DFT results

compound; symmetry; method; average volume per atom [Å³ per atom]; measured
Rb2InBrCl2; Immm; r²SCAN; 36.4; -
In5Sb; Cmmm, orthorhombic; r²SCAN+rVV10; 26.4; -
K4TiSiS6; Cm; r²SCAN; 28.1; -
ThCoH4; P21/m; r²SCAN; 9.3; -
Ca2Mg7Hg2; Ibam, orthorhombic; r²SCAN; 24.7; -
BaMgB2O5; C2, monoclinic; r²SCAN+rVV10; 12.8; -
NaZrTcH6; R-3m, rhombohedral; r²SCAN; 9.1; -
SiSe2; Pna21; r²SCAN+rVV10; 25.3; SiSe2 (Ibam): volume 28.25 Å³/atom (diffraction)
Ac2Th2O6Te; Cmcm, orthorhombic; r²SCAN; 19.3; -
BaZnPF; P4/nmm, tetragonal; HSE06; 20.5; volume 20.42 Å³/atom (293 K, diffraction)
La2BeN2; I4/mmm, tetragonal; GGA-PBE; 16.5; -
NiScO3; R3, rhombohedral; r²SCAN+U; 10.2; -
EuCoO3; Imma; r²SCAN; 10.5; -
Li2CuCoO4; R-3m, rhombohedral; r²SCAN+U; 8.2; -
Zr3Be3Si2B; P-62m, hexagonal; r²SCAN; 13.6; -
WSeBr4; Cc, monoclinic; r²SCAN; 33.6; -
indium antimonate (InSbO4); P2/c, monoclinic; r²SCAN; 12.1; -
Cs3Nb2Br9; P63/mmc, hexagonal; r²SCAN+rVV10; 33.1; -
TiReTc2; I4/mmm; r²SCAN; 14.6; -
CaPt2; P63/mmc, hexagonal; r²SCAN; 18.7; -
Pb6CdTeO10; C2221; r²SCAN; 17.0; -
HgTe2O5; P21; r²SCAN+rVV10; 15.7; -
CdSn2P2; I41/amd, tetragonal; r²SCAN; 27.6; -
KMg2Cd2As3; P-4m2, tetragonal; r²SCAN; 25.9; -